First-principles data

Q: What does DFT-PBEsol give for tungsten trisulfide [P2_1/c, monoclinic]?
A: The theoretical smallest direct gap is 0.951 eV.

Q: What does DFT-PBEsol give for GaSiO3 [P-31m, trigonal] (shear strain of +0.75% between the [0001] and [11-20] directions)?
A: The theoretical smallest direct gap is 3.751 eV.

Q: What does DFT-HSE06 give for BiScF6 [R-3, rhombohedral]?
A: The theoretical smallest direct gap is 6.939 eV.

Q: What does rMGGAC give for KHCl2 [C2/c]?
A: The theoretical smallest direct gap is 7.077 eV.

Q: What does SCAN0 give for InGa2N3 [Imm2, orthorhombic]?
A: The theoretical smallest direct gap is 2.748 eV.

Task: estimate the DD-r2SCANH result for bixbyite In2O3 [Ia-3] (+1.5% biaxial strain in the (111) plane).
Answer: theoretical smallest direct gap 3.369 eV
In the lab, unstrained In2O3 (cubic, Ia-3) shows a band gap of 2.8 eV.

Q: What does DFT-HSE06 give for Mg2CuAlSe4 [I-42m, tetragonal]?
A: The theoretical smallest direct gap is 2.715 eV.

Task: estimate the DFT-HSE06 result for In3PSb2 [I-4m2, tetragonal].
Answer: theoretical smallest direct gap 0.313 eV

Task: estimate the DFT-HSE06 result for calcium carbonate [Imm2, orthorhombic].
Answer: theoretical smallest direct gap 7.022 eV

Task: estimate the r2SCAN+D3(BJ) result for ordered In0.375Ga0.625N [P3m1, trigonal].
Answer: theoretical smallest direct gap 0.713 eV

Q: What does DFT-HSE06 give for BeAg2PbS4 [I-4, tetragonal]?
A: The theoretical smallest direct gap is 1.060 eV.

Task: estimate the DD-PBE0 result for Cu4SnSiS6 [Cm] (-3.6% biaxial strain in the (001) plane).
Answer: theoretical smallest direct gap 1.172 eV
Experimentally, unstrained Cu2Sn0.5Si0.5S3 (alloy, Cc) has a band gap of 1.4 eV.